First-principles data

- ScInN2 (space group P3m1): DFT (PBEsol) volume 14.7 Å³ per atom
- hexagonal LaRu2 (space group P6/mmm): PW91 volume 22.9 Å³ per atom; vs experiment: LaRu2 (Fd-3m): volume 19.05 Å³/atom (diffraction)
- merenskyite (PdTe2), at 0.5 gigapascals: DFT (PBE) volume 25.2 Å³ per atom; vs experiment: PdTe2 (P-3m1) at ambient pressure: volume 23.90 Å³/atom (113 K, diffraction)
- rock-salt NaCl (space group Fm-3m): PBE+D3(BJ) volume 21.7 Å³ per atom; vs experiment: volume 22.43 Å³/atom (diffraction)
- defect chalcopyrite HgGa2Te4 (space group I-4): DFT (PBEsol) volume 31.3 Å³ per atom
- BaAu2 (space group P6/mmm), +1% biaxial strain in the (10-10) plane: r2SCAN meta-GGA volume 28.7 Å³ per atom; vs experiment: unstrained BaAu2 (P6/mmm): volume 27.44 Å³/atom (diffraction)
- zinc-blende AlP (space group F-43m), +1.6% biaxial strain in the (110) plane: r2SCAN+D3(BJ) volume 20.8 Å³ per atom
- trigonal ordered Cd0.5Hg0.5Se (space group P3m1): DFT (PBE) volume 30.2 Å³ per atom
- tetragonal ordered Ta0.5Nb0.5C (space group P4/mmm): DFT (PBEsol) volume 11.0 Å³ per atom
- wurtzite ZnO (space group P63mc), +1.5% biaxial strain in the (0001) plane: PET-OMat-S+D3(BJ) (machine-learned potential) volume 12.3 Å³ per atom; vs experiment: unstrained ZnO (P63mc): volume 11.90 Å³/atom (293 K, diffraction)
- CuPt-ordered Ga0.5Al0.5As: PET-OMAD-S+D3(BJ) (machine-learned potential) volume 22.1 Å³ per atom
- tetragonal CuAl3 (space group I4/mmm): AM05 volume 14.8 Å³ per atom
- D022 TaAl3: DFT (PBEsol) volume 15.6 Å³ per atom; vs experiment: volume 15.75 Å³/atom (293 K, diffraction)
- cubic ZrN: r2SCAN meta-GGA volume 12.1 Å³ per atom; vs experiment: volume 11.99 Å³/atom (diffraction)
- vacancy-ordered double perovskite Rb2SnCl6: SCAN volume 28.7 Å³ per atom; vs experiment: volume 28.94 Å³/atom (diffraction)
- ZnSe, uniaxially strained by -2.4% along [001]: PET-OMAD-S+D3(BJ) (machine-learned potential) volume 21.5 Å³ per atom; vs experiment: unstrained ZnSe (F-43m): volume 22.55 Å³/atom (diffraction)
- antifluorite Na2S (space group Fm-3m): DFT (PBEsol) volume 23.0 Å³ per atom; vs experiment: volume 23.39 Å³/atom (diffraction)
- Na3OCl (space group Pm-3m), +1% biaxial strain in the (001) plane: optB86b-vdW volume 18.4 Å³ per atom; vs experiment: unstrained Na3OCl (Pm-3m): volume 18.18 Å³/atom (diffraction)
- rhombohedral CsLaS2 (space group R-3m): DFT-LDA volume 30.5 Å³ per atom
- gamma-Mg2SiO4, uniaxially strained by +0.8% along [001]: PET-OMAD-S (machine-learned potential) volume 9.5 Å³ per atom; vs experiment: unstrained Mg2SiO4 (Fd-3m): volume 9.36 Å³/atom (diffraction)
- face-centered cubic La, +1% equibiaxial strain in (001): DFT (PBEsol) volume 33.8 Å³ per atom; vs experiment: unstrained La (Fm-3m): volume 37.13 Å³/atom (diffraction)
- tetragonal In2AlAsSb2 (space group I-4m2): r2SCAN meta-GGA volume 31.0 Å³ per atom
- ZrGa2Al (space group Fm-3m): SevenNet-l3i5 (machine-learned potential) volume 18.1 Å³ per atom
- hexagonal MoP, at 8 gigapascals: DFT-LDA volume 13.5 Å³ per atom; vs experiment: MoP (P-6m2) at ambient pressure: volume 14.35 Å³/atom (diffraction)